ZnSe2O5 (space group Pbcn) by DFT-r2SCAN -> upper limit of the phonon spectrum 895 cm⁻¹, arithmetic mean of the phonon frequencies 343 cm⁻¹, ΘD from the first moment of the phonon DOS 658 K, maximum phonon gap 94 cm⁻¹, zero-point vibrational energy (ZPVE) 63.8 meV/atom, specific isochoric heat capacity cv at T = 298 K 0.510 J/g·K
BiCuSnS4 (space group Imma) by DFT-r2SCAN (remark: may be too low, without LO-TO splitting) -> upper limit of the phonon spectrum 334 cm⁻¹
SrAg2GeSe2S2 (space group C2) by DFT-r2SCAN -> upper limit of the phonon spectrum 398 cm⁻¹, highest longitudinal-optic mode frequency at the Brillouin zone centre 398 cm⁻¹, arithmetic mean of the phonon frequencies 145 cm⁻¹, ΘD from the first moment of the phonon DOS 278 K, maximum phonon gap 78 cm⁻¹, zero-point vibrational energy (ZPVE) 26.9 meV/atom
Cs2NaMnF6 (space group C2/m) by r2SCAN+U -> upper limit of the phonon spectrum 591 cm⁻¹, highest longitudinal-optic mode frequency at the Brillouin zone centre 591 cm⁻¹, arithmetic mean of the phonon frequencies 213 cm⁻¹, ΘD from the first moment of the phonon DOS 408 K, maximum phonon gap 102 cm⁻¹, zero-point vibrational energy (ZPVE) 39.6 meV/atom
LaTi3O7 (space group P21/m) by r2SCAN+U -> upper limit of the phonon spectrum 821 cm⁻¹, highest longitudinal-optic mode frequency at the Brillouin zone centre 802 cm⁻¹, arithmetic mean of the phonon frequencies 357 cm⁻¹, ΘD from the first moment of the phonon DOS 686 K, maximum phonon gap 0 cm⁻¹, zero-point vibrational energy (ZPVE) 66.5 meV/atom
Ba2OTe (space group Cmcm) by r2SCAN+rVV10 -> upper limit of the phonon spectrum 376 cm⁻¹, highest longitudinal-optic mode frequency at the Brillouin zone centre 367 cm⁻¹, arithmetic mean of the phonon frequencies 132 cm⁻¹, ΘD from the first moment of the phonon DOS 254 K, maximum phonon gap 44 cm⁻¹, zero-point vibrational energy (ZPVE) 24.6 meV/atom [measured: Ba2OTe (P4/nmm): Debye temperature = 158 K (calorimetric, T^3 term of heat capacity)]
Ru4Si3 (space group Pnma) by DFT-r2SCAN -> upper limit of the phonon spectrum 422 cm⁻¹, arithmetic mean of the phonon frequencies 238 cm⁻¹, ΘD from the first moment of the phonon DOS 456 K, maximum phonon gap 0 cm⁻¹, zero-point vibrational energy (ZPVE) 44.2 meV/atom, specific isochoric heat capacity cv at T = 298 K 0.317 J/g·K
CuAuF4 (space group P-1) by DFT-r2SCAN -> upper limit of the phonon spectrum 563 cm⁻¹, highest longitudinal-optic mode frequency at the Brillouin zone centre 563 cm⁻¹, arithmetic mean of the phonon frequencies 235 cm⁻¹, ΘD from the first moment of the phonon DOS 452 K, maximum phonon gap 9 cm⁻¹, zero-point vibrational energy (ZPVE) 43.8 meV/atom
TlInS2 (space group R-3m) by DFT-r2SCAN -> upper limit of the phonon spectrum 288 cm⁻¹, highest longitudinal-optic mode frequency at the Brillouin zone centre 285 cm⁻¹, arithmetic mean of the phonon frequencies 141 cm⁻¹, ΘD from the first moment of the phonon DOS 271 K, maximum phonon gap 0 cm⁻¹, zero-point vibrational energy (ZPVE) 26.2 meV/atom
Ba4PtTi2O10 (space group Cmce) by DFT-r2SCAN -> upper limit of the phonon spectrum 807 cm⁻¹, highest longitudinal-optic mode frequency at the Brillouin zone centre 806 cm⁻¹, arithmetic mean of the phonon frequencies 303 cm⁻¹, ΘD from the first moment of the phonon DOS 581 K, maximum phonon gap 33 cm⁻¹, zero-point vibrational energy (ZPVE) 56.3 meV/atom
LiLa4AuO8 (space group Cmmm) by DFT-r2SCAN -> upper limit of the phonon spectrum 635 cm⁻¹, highest longitudinal-optic mode frequency at the Brillouin zone centre 624 cm⁻¹, arithmetic mean of the phonon frequencies 282 cm⁻¹, ΘD from the first moment of the phonon DOS 542 K, maximum phonon gap 0 cm⁻¹, zero-point vibrational energy (ZPVE) 52.5 meV/atom
ZnGeAsP (space group I212121) by DFT-r2SCAN -> upper limit of the phonon spectrum 373 cm⁻¹, highest longitudinal-optic mode frequency at the Brillouin zone centre 370 cm⁻¹, arithmetic mean of the phonon frequencies 210 cm⁻¹, ΘD from the first moment of the phonon DOS 403 K, maximum phonon gap 18 cm⁻¹, zero-point vibrational energy (ZPVE) 39.0 meV/atom
RbAgSe4 (space group P212121) by r2SCAN+rVV10 -> upper limit of the phonon spectrum 253 cm⁻¹, highest longitudinal-optic mode frequency at the Brillouin zone centre 250 cm⁻¹, arithmetic mean of the phonon frequencies 113 cm⁻¹, ΘD from the first moment of the phonon DOS 217 K, maximum phonon gap 52 cm⁻¹, zero-point vibrational energy (ZPVE) 21.0 meV/atom
Na3Ca3AlP4 (space group P63mc) by DFT-r2SCAN -> upper limit of the phonon spectrum 436 cm⁻¹, highest longitudinal-optic mode frequency at the Brillouin zone centre 435 cm⁻¹, arithmetic mean of the phonon frequencies 198 cm⁻¹, ΘD from the first moment of the phonon DOS 381 K, maximum phonon gap 28 cm⁻¹, zero-point vibrational energy (ZPVE) 36.9 meV/atom
BaAl(BO3)F2 (space group P-62c) by DFT-r2SCAN -> upper limit of the phonon spectrum 1384 cm⁻¹, highest longitudinal-optic mode frequency at the Brillouin zone centre 1384 cm⁻¹, arithmetic mean of the phonon frequencies 453 cm⁻¹, ΘD from the first moment of the phonon DOS 869 K, maximum phonon gap 270 cm⁻¹, zero-point vibrational energy (ZPVE) 84.2 meV/atom
Cu2ZnSiS4 (space group Pmn21) by DFT-r2SCAN -> upper limit of the phonon spectrum 542 cm⁻¹, highest longitudinal-optic mode frequency at the Brillouin zone centre 540 cm⁻¹, arithmetic mean of the phonon frequencies 239 cm⁻¹, ΘD from the first moment of the phonon DOS 458 K, maximum phonon gap 94 cm⁻¹, zero-point vibrational energy (ZPVE) 44.4 meV/atom